First-principles data

At the LAK level, the Ti-Co-Ni-Al compound TiCoNi2Al4 (space group P4/mmm, No. 123) shows a calculated E_gap of 0.00 eV. At the PBEsol+DMFT level, the Nb-Pd-Pt compound NbPd3Pt5 (space group Imm2, No. 44) shows a calculated E_gap of 0.00 eV. At the LDA level, Be2SbN3 (space group Cmc21) shows a calculated E_gap of 1.93 eV. According to r2SCAN, scandium tin nitride (Sc3SnN2) (space group P63/mmc, No. 194) has a calculated E_gap of 0.00 eV. At the HISS level, Co4Pd3Ni3 (space group P3m1) (-1% uniaxial strain along [11-20]) shows a calculated E_gap of 0.00 eV. At the r2SCAN+D3(BJ) level, C6Al2Cl10N2S4 (space group P-1, No. 2) (uniaxially strained by -2% along [001]) shows a calculated E_gap of 0.89 eV. According to HSE06+D3, CI3F3Si (space group C2/m, No. 12) has a calculated E_gap of 4.08 eV. According to HSE06, the La-Co-Sn compound La6CoSn2 (space group P-62m, No. 189) (biaxial ε∥ = -1.5%, (0001) plane) has a calculated E_gap of 0.00 eV. At the HSE06 level, FePtO4 (space group Imm2) (remark: doubtful) shows a calculated E_gap of 0.86 eV. According to PBEsol+DMFT, scandium titanium arsenide (ScTi2As) (space group Cmcm, No. 63) has a calculated E_gap of 0.00 eV. At the evGW0@r2SCAN level, orpiment (arsenic trisulfide) (uniaxially strained by -3.6% along [001]) shows a calculated E_gap of 2.89 eV. In experiments on unstrained As2S3 (monoclinic, P21/c), the band gap is 2.5 eV. According to GLLB-SC, chalcopyrite copper gallium telluride (space group I-42d, No. 122) (uniaxially strained by +1.5% along [100]) has a calculated E_gap of 0.90 eV. In experiments on unstrained CuGaTe2 (chalcopyrite, I-42d), the band gap is 1.24 eV (direct). At the LDA (VWN) level, the Mg-Mn-Ir-Pt compound MgMnIrPt (space group F-43m, No. 216) (remark: not the ground state) shows a calculated E_gap of 0.00 eV. According to DD-RSH-CAM, scandium phosphate (space group P6222, No. 180) (lattice parameters set to AlPO4 values) has a calculated E_gap of 9.65 eV. In experiments on unstrained ScPO4 (I41/amd), the optical gap is 7.0 eV (single crystal, excitonic). At the r2SCAN level, wurtz-stannite copper zinc germanium selenide shows a calculated E_gap of 0.20 eV. In experiments on Cu2ZnGeSe4 (I-4), the band gap is 1.38 eV (powder, diffuse reflectance). According to HSE06, Cs2K4I5Br (space group Amm2, No. 38) ([001], [010] shear strain component = +1.8%) has a calculated E_gap of 4.78 eV.